DFT results

MoTaS4 (P-6m2), -1.5% uniaxial strain along [0001]
functional: r2SCAN-L
calculated band gap: 0.00 eV

Ge6SnSe8 (R-3), +3.6% shear strain between [1-100] and [0001]
functional: hybrid DFT (HSE06)
calculated band gap: 0.84 eV

Cs2Cu2ZrTe4 (cesium copper zirconium telluride) (P1, triclinic)
functional: DFT (r2SCAN)
calculated band gap: 0.46 eV

W3MoO12 (tungsten molybdenum oxide) (I4mm, tetragonal), at 3 GPa
functional: GW (G0W0@HSE06)
calculated band gap: 1.45 eV

Hf2MoSe4Te2 (P-6m2, hexagonal), on the lattice of W2MoSe4Te2
functional: r2SCAN+rVV10
calculated band gap: 0.00 eV

Ni-Sn-In compound Ni4Sn3In (Cm, monoclinic)
functional: WC
calculated band gap: 0.00 eV

La4AlGa3O12 (P-1)
functional: B1WC
calculated band gap: 5.60 eV

Pb2Sn4Se5Te (P3m1)
functional: GW (G0W0@HSE06)
calculated band gap: 0.37 eV

OsO2F4 (P61, hexagonal), +0.5% biaxial strain in the (0001) plane
functional: DFT (LDA)
calculated band gap: 1.90 eV

stannite Cu2HgGeS4 (I-42m, tetragonal), -3% biaxial strain in the (110) plane
functional: hybrid DFT (HSE06)
calculated band gap: 1.11 eV
observed: unstrained Cu2HgGeS4 (high-temperature orthorhombic, Pmn21): band gap 1.6 eV

cubic ScPb2TaO6 (Fm-3m), at 12 GPa
functional: DFT-PBEsol
calculated band gap: 2.48 eV

Sr2NbN3 (strontium niobium nitride) (C2/c, monoclinic)
functional: M08-HX
remark: doubtful: the step to a band edge, which was taken from another method's bands, may not hold here
calculated band gap: 5.66 eV

Zr-Au-Al compound ZrAu2Al (Fm-3m, cubic)
functional: hybrid DFT (HSE06)
calculated band gap: 0.00 eV

CaO (calcium oxide), -2.4% biaxial strain in the (110) plane
functional: HSE12
calculated band gap: 5.71 eV
observed: unstrained CaO (Fm-3m): optical gap 6.9 eV (at an unstated temperature)

KAt (P63/mmc, hexagonal)
functional: hybrid DFT (HSE06)
calculated band gap: 3.91 eV

scheelite LuVO4, -0.8% biaxial strain in the (001) plane
functional: DFT (r2SCAN)
calculated band gap: 2.92 eV
observed: unstrained LuVO4 (I41/amd): band gap 3.8 eV (single crystal)

MgMn3SeSTe2 (Cm)
functional: evGW@r2SCAN
calculated band gap: 2.33 eV

PbHg4Se5 (lead mercury selenide) (I-4m2, tetragonal)
functional: M05-2X
calculated band gap: 2.52 eV

BiIn2ScTe6 (bismuth indium scandium telluride) (Cm, monoclinic)
functional: rev-vdW-DF2
calculated band gap: 0.00 eV

SrCuO2 (Cmcm), -3.6% uniaxial strain along [001]
functional: PBEsol+DMFT
calculated band gap: 1.67 eV
observed: SrCuO2 (Cmcm): optical gap 1.42 eV (roughly, for light polarised along the Cu–O chains, at 300 K, by optical absorption and photoreflectance, on a single crystal)

Sb6AlN3As4 (R3m, rhombohedral)
functional: DFT (r2SCAN)
calculated band gap: 0.00 eV

Rb2Si2Se5 (C2/c, monoclinic), -1.2% biaxial strain in the (001) plane
functional: GW (G0W0@PBEsol)
calculated band gap: 3.83 eV

KInSe2 (I-42d)
functional: hybrid DFT (HSE06)
calculated band gap: 2.37 eV
observed: KInSe2 (C2/c): band gap 2.71 eV (film, UV/visible spectroscopy)

AlSb (aluminum antimonide) (R-3m, rhombohedral)
functional: TPSS
calculated band gap: 0.00 eV
observed: AlSb (zincblende, F-43m): band gap 1.58 eV (300 K)

C16H10ZnN4O2 (P-1, triclinic), -2.4% uniaxial strain along [100]
functional: vdW-DF
calculated band gap: 2.54 eV

TaAs (tantalum arsenide) (Pnma, orthorhombic)
functional: hybrid DFT (HSE06)
calculated band gap: 0.00 eV

wolframite-type ScTaO4 (P2/c, monoclinic), +1.2% uniaxial strain along [010]
functional: vdW-DF-C09
calculated band gap: 4.04 eV

KLiZnO2 (potassium lithium zinc oxide) (C2/m, monoclinic), +1.2% uniaxial strain along [001]
functional: DFT-PBEsol
calculated band gap: 2.32 eV

Sc3S (scandium sulfide) (Cmcm, orthorhombic), -1.5% uniaxial strain along [010]
functional: DFT-PBEsol
calculated band gap: 0.00 eV

Ti2Zr2O (P4/mmm), -1.6% biaxial strain in the (110) plane
functional: PBEsol+DMFT
calculated band gap: 0.00 eV

Mg2GaAl3O8 (magnesium gallium aluminum oxide) (R3m, rhombohedral), -1.2% biaxial strain in the (10-10) plane
functional: hybrid DFT (HSE06)
calculated band gap: 5.65 eV

NbV5C4 (P4/m)
functional: hybrid DFT (HSE06)
calculated band gap: 0.00 eV